{"formula": "GeC3Si6", "sg": "#8", "case": "+1% biaxial strain in the (001) plane", "xc": "DFT (PBE)", "density of states within about 0.2 eV of the Fermi level [states/eV per atom]": 0.108}
{"formula": "WMoS2Se2", "sg": "#187", "xc": "PET-OMAD-S+D3(BJ) (machine-learned potential)", "remark": "without LO-TO splitting", "top optical phonon [cm⁻¹]": 424}
{"formula": "GaN", "case": "sheet", "xc": "PBEsol+D3(BJ)", "computed band gap [eV]": 2.4}
{"formula": "MoCrS4", "sg": "#187", "xc": "GW (G₀W₀@PBE)", "computed band gap [eV]": 0.9}
{"formula": "Y3Ni2Al7", "sg": "R-3m", "xc": "DFT (PBE)", "lattice constant a [Å]": 5.456, "lattice constant c [Å]": 25.33}
{"formula": "Pt4Zn3Si3", "sg": "#10", "xc": "DFT (PBE)", "computed band gap [eV]": 0.0}
{"formula": "CoNi3Si8", "sg": "#65", "case": "+1.5% uniaxial strain along [001]", "xc": "DFT (PBE)", "lattice constant a [Å]": 7.660, "lattice constant b [Å]": 10.67, "lattice constant c [Å]": 3.890, "density [g/cm³]": 4.800, "mean distance to the nearest neighbour [Å]": 2.326, "shortest distance from Si to its first shell of neighbours [Å]": 2.308}
{"formula": "AlNbO4", "sg": "#31", "xc": "MACE-MPA-0 (machine-learned potential)", "volume [Å³ per atom]": 14}
{"formula": "CO2", "sg": "#154", "case": "at 5 GPa", "xc": "HSE06@PBE", "computed band gap [eV]": 8.6}
{"formula": "ordered Hf0.5Zr0.5O2", "sg": "#7", "case": "-1.5% biaxial strain in the (001) plane, other dimensions held", "xc": "HSE06@PBE", "computed band gap [eV]": 6.1}
{"formula": "Th2InH4", "sg": "#140", "xc": "DFT (r2SCAN)", "volume [Å³ per atom]": 14}
{"formula": "RuSTe", "sg": "#8", "case": "-2% biaxial strain in the (001) plane", "xc": "DFT (PBEsol)", "lattice constant a [Å]": 18.25, "lattice constant b [Å]": 3.633, "lattice constant c [Å]": 5.245, "density [g/cm³]": 7.470, "mean distance to the nearest neighbour [Å]": 2.386, "shortest distance from Te to its first shell of neighbours [Å]": 2.531}
{"formula": "CuSeS", "sg": "#29", "case": "+3% biaxial strain in the (001) plane", "xc": "WC", "density of states within about 0.4 eV of the Fermi level [states/eV per atom]": 0.580, "energy relative to the unstrained cell [meV/atom]": 12.90, "mean in-plane stress, positive in tension [GPa]": 3.587}
{"formula": "VTe", "sg": "Cmcm", "xc": "MACE-MPA-0 (machine-learned potential)", "volume [Å³ per atom]": 22, "expt.": "VTe (P63/mmc): volume 20.61 Å³/atom (diffraction)"}
{"formula": "WZrS2Te2", "sg": "#187", "case": "+1.5% biaxial strain in the (0001) plane", "xc": "DFT (LDA)", "computed band gap [eV]": 0.0}
{"formula": "Ni3Ag2CuSn2", "sg": "#25", "xc": "DFT (r2SCAN)", "energy of formation [eV per atom]": 0.0}
{"formula": "ordered Sc0.8Al0.2N", "sg": "#12", "case": "-1% biaxial strain in the (010) plane", "xc": "DFT (PBE)", "lattice constant a [Å]": 10.30, "lattice constant b [Å]": 3.154, "lattice constant c [Å]": 7.615, "density [g/cm³]": 4.256, "mean distance to the nearest neighbour [Å]": 2.175, "shortest distance from Sc to its first shell of neighbours [Å]": 2.193}
{"formula": "HgAg6Cl8", "sg": "#225", "xc": "PET-OMat-S (machine-learned potential)", "volume [Å³ per atom]": 24}
{"formula": "HfZrTi2O8", "sg": "#25", "case": "+3% shear strain between [001] and [010]", "xc": "r2SCAN+D3(BJ)-ATM", "hole mass (harmonic mean over directions) [m_e]": 1.835, "energy relative to the unstrained cell [meV/atom]": 1.060, "shear stress [GPa]": 0.902}
{"formula": "wurtzite Si0.5Ge0.5", "case": "-0.75% uniaxial strain along [1-100]", "xc": "GFN1-xTB (tight binding)", "volume [Å³ per atom]": 23}
{"formula": "ordered chalcopyrite ZnSnP2", "case": "+3% uniaxial strain along [001]", "xc": "DFT (PBEsol)", "energy relative to the unstrained cell [meV/atom]": 4.635, "uniaxial stress, positive in tension [GPa]": 2.322}
{"formula": "LaYS3", "sg": "#156", "case": "+3.6% uniaxial strain along [0001], other dimensions held", "xc": "GW (G₀W₀@PBE)", "computed band gap [eV]": 3.4, "expt.": "unstrained LaYS3 (P21/m): band gap 2.0 eV (at an unstated temperature)"}
{"formula": "SrMgSe2", "sg": "#166", "case": "+1.5% biaxial strain in the (0001) plane, other dimensions held", "xc": "DFT (PBEsol)", "energy relative to the unstrained cell [meV/atom]": 4.046, "mean in-plane stress, positive in tension [GPa]": 1.757}
{"formula": "WP", "sg": "#187", "xc": "DFT (PBE)", "volume [Å³ per atom]": 15, "expt.": "WP (Pnma): volume 14.39 Å³/atom (diffraction)"}
{"formula": "LaYP2", "sg": "#123", "xc": "PET-MAD-S 1.6 (machine-learned potential)", "lowest optical phonon at the zone centre (negative if imaginary) [cm⁻¹]": 100.9}
{"formula": "NbP", "sg": "#109", "xc": "DFT (PBEsol)", "remark": "without LO-TO splitting", "top optical phonon [cm⁻¹]": 390, "expt.": "highest zone-centre phonon 389.2 cm⁻¹ (non-centrosymmetric body-centred tetragonal (NbAs type), single crystal, 300 K, polarized micro-Raman)"}
{"formula": "Cd4HgS5", "sg": "I-4", "xc": "DFT (PBE)", "lowest optical phonon at the zone centre (negative if imaginary) [cm⁻¹]": 41.20}
{"formula": "Pb2ZrNbO6", "sg": "Pmm2", "xc": "DFT (r2SCAN)", "volume [Å³ per atom]": 14}
{"formula": "NaLiAl2O4", "sg": "#7", "case": "+2% biaxial strain in the (100) plane", "xc": "TPSS", "computed band gap [eV]": 4.0}
{"formula": "ZrSi3", "sg": "#139", "xc": "PET-MAD-S 1.6 (machine-learned potential)", "energy of formation [eV per atom]": -0.2}
{"formula": "WN", "sg": "#186", "case": "+4.5% biaxial strain in the (0001) plane, other dimensions held", "xc": "DFT (PBEsol)", "computed band gap [eV]": 0.0}
{"formula": "high quartz (SiO2)", "xc": "MACE-MPA-0 (machine-learned potential)", "energy relative to the P21 structure [meV/atom]": 11.43}